| compound | space group | case | method | remark | result | observed |
|---|---|---|---|---|---|---|
| forsterite (Mg2SiO4) | Pnma | substitutional N on the O site, 4c site (0.41, 0.25, 0.27) | r2SCAN with HSE06 band edges | - | no. of unpaired electrons for defect charge +1 2; no. of unpaired electrons for defect charge 0 1; no. of unpaired electrons for defect charge -1 0.00 | - |
| GaAlO3 | R-3c | random solid solution | HSE06 | - | theoretical band-gap energy (incl. SOC) 5.94 eV; theoretical direct gap E_g^dir 6.13 eV; theoretical band gap bowing parameter 1.90 eV | GaAlO3 (alloy, R-3c): band gap = 6.45 eV (film, XPS energy-loss onset) |
| BiAl(BO3)2 | C2 | (10-1) surface, ending in O over O and O, from the bulk band edges | r²SCAN | - | conduction band minimum below the vacuum level 3.93 eV | - |
| WO(P2O7) | C2/m | substitutional F on the O site, Wyck. 4i, x/a = 0.01, y/b = 0, z/c = 0.76 | r2SCAN+rVV10 with HSE06 band edges | further charges may be stable; Its formation energy is below zero at every Fermi level, so either the crystal takes up this defect in bulk, or a competing phase that would limit it isn't listed | spectral width of the emission at T = 300 K (h⁺ capture, initial q = 0) 0.72 eV | - |
| TiSb2 | I4/mcm | neutral Sb vacancy, Sb-rich | r²SCAN | - | formation energy without structural relaxation 2.38 eV; total moment difference (final − initial) 0.0 μB | - |
| ordered ZnTe0.5Se0.5 | P-4m2 | Zn_i migration, ion charge: 2, path: the easiest | r2SCAN+rVV10 on a learned potential's paths | - | migration barrier 0.21 eV | - |
| ordered CdSn0.5Si0.5As2 | I-4 | substitutional Co on the Sn site, in the growth limit that most favours this defect | r2SCAN+rVV10 with HSE06 band edges | - | formation energy with the Fermi level at midgap 1.98 eV | - |
| (210)-oriented V2P surface | Pnma | top layer P, then V | r²SCAN | - | work function φ 4.44 eV | - |
| La2Zr2O5Te2 | I4/mmm | - | r2SCAN+rVV10 | - | mean atomic volume 20.5 Å3/atom | - |
| MgGa2GeN4 | I-42m | Ge vacancy defect | r2SCAN with HSE06 band edges | further charges may be stable | donor level (+1/0) above E_v 2.00 eV; donor level (+1/0) below E_c 1.43 eV; acceptor level (0/-1) above E_v 2.08 eV; acceptor level (0/-1) below E_c 1.35 eV; double acceptor level (-1/-2) above E_v 2.82 eV; double acceptor level (-1/-2) below E_c 0.61 eV | - |
| AgBiF4 | P4/mmm | interstitial Ag | r2SCAN with HSE06 band edges | - | donor level (+1/0) above E_v 3.56 eV; donor level (+1/0) below E_c 0.25 eV | - |
| (100)-oriented PdGe2 surface | Fm-3m | top layer 2 Ge, then Pd and, on the other side, top layer Pd, then 2 Ge | r²SCAN | - | mean specific surface energy 0.81 J/m2; mean direction-averaged surface stress (tensile positive) 0.3 N/m | - |
| (001)-oriented double perovskite Ca2CoTeO6 surface | - | top layer Ca2O2, then 2 O, from the bulk band edges | r2SCAN+U | - | ionization potential 4.35 eV | - |
| MoS1.273Te0.727 | R3m | random alloy | r2SCAN+rVV10 | - | energy of mixing 26.5 meV/atom; symmetric Margules parameter W 0.172 eV per shared site; D_calc 5.90 g cm⁻³; excess volume over the linear Vegard interpolation between end members 4.4 % | - |
| (0001)-oriented La3YAl8 surface | P3m1 | top layer half a plane of Al, then La and 3 Al | r²SCAN | - | work function φ 2.45 eV | - |
| (100)-oriented dittmarite-type NH4CoPO4·H2O surface | - | top layer O, then 2 H, from the bulk band edges | r2SCAN+U+rVV10 | - | conduction band minimum below the vacuum level 2.69 eV | - |
| (21-30)-oriented BaTaS3 surface | P63/mmc | top layer half a plane of S, then S (out of BaS), Ba (out of BaS), half a plane of S and 2 Ta | r²SCAN | - | Δz of surface S (positive away from the slab center) -0.05 angstrom | - |
| (10-11)-oriented Ti2GaN surface | P63/mmc | top layer N, then Ga and, on the other side, top layer Ga, then Ti | r²SCAN | - | mean specific surface energy 2.02 J/m2; mean direction-averaged surface stress (tensile positive) 1.2 N/m | - |
| GaN | - | substitutional Ge on the Ga site complexed with substitutional Ge on the Ga site | r²SCAN | - | binding energy for (Ge_Ga–Ge_Ga)^{+2} formed from Ge_Ga^{+1} + Ge_Ga^{+1} (energy released on pairing) -0.50 eV | - |
| ordered Ga0.5Al0.5N | Pmc21 | substitutional C on the N site, 2a position with (x, y, z) = (0, 0.17, 0.39) | r2SCAN with HSE06 band edges | - | acceptor level (0/-1) above E_v 1.49 eV; acceptor level (0/-1) below E_c 2.88 eV | - |
| Ca4AsPO | I4mm | substitutional C on the As site | DD-RSH-CAM | - | donor level (+1/0) above E_v 0.65 eV; donor level (+1/0) below E_c 1.68 eV; acceptor level (0/-1) above E_v 1.15 eV; acceptor level (0/-1) below E_c 1.18 eV | - |
| Ba2CoB6O12 | R-3 | Ba and Co on each other's sites, charge: 0 | r2SCAN+U | - | formation energy of a close antisite pair 3.22 eV | - |
| (102)-oriented Sr5Bi2O2 surface | P4/mmm | top layer half a plane of Sr, then Sr and Sr, from the bulk band edges | r2SCAN+rVV10 | - | ionization potential 2.18 eV | - |
| tetragonal Sr2MgMoO6 | - | interstitial H, in the growth limit that most favours this defect | r2SCAN with HSE06 band edges | further charges may be stable | formation energy with the Fermi level at midgap 0.14 eV | - |
| Fe3Ge | Fm-3m | (110) surface, ending in Fe3Ge over Fe3Ge | r²SCAN | - | Δz of surface Ge (positive away from the slab center) 0.13 angstrom | - |
| Sr2FeO4 | I4/mmm | - | r2SCAN+U | - | d_NN(Fe–O) 1.93 angstrom; d_NN(Sr–O) 2.49 angstrom | - |
| Ge2SeS | P21/m | neutral Se vacancy, Se-rich | r2SCAN+rVV10 | - | defect formation energy 2.35 eV | - |
| (101)-oriented CuMg2InS4 surface | I-42m | top layer half a plane of Cu, then S | r²SCAN | - | specific surface energy 0.67 J/m2 | - |
| (102)-oriented ZnBeTe2 surface | I-42d | top layer Te, then Zn2Be2Te2, from the bulk band edges | HSE06 | - | ionization potential 5.64 eV | - |
| (103)-oriented Sr7Bi3O2 surface | I4/mmm | top layer Sr, then SrO | r2SCAN+rVV10 | - | work function φ 2.46 eV | - |
| (0001)-oriented SrZr4(PO4)6 surface | R-3 | top layer Zr, then 3 O, from the bulk band edges | HSE06 | - | ionization potential 9.51 eV | - |
| Nb3SBr7 | P3m1 | Nb vacancy defect, in the growth limit that most favours this defect | r2SCAN+rVV10 with HSE06 band edges | further charges may be stable | formation energy with the Fermi level at midgap 1.93 eV | - |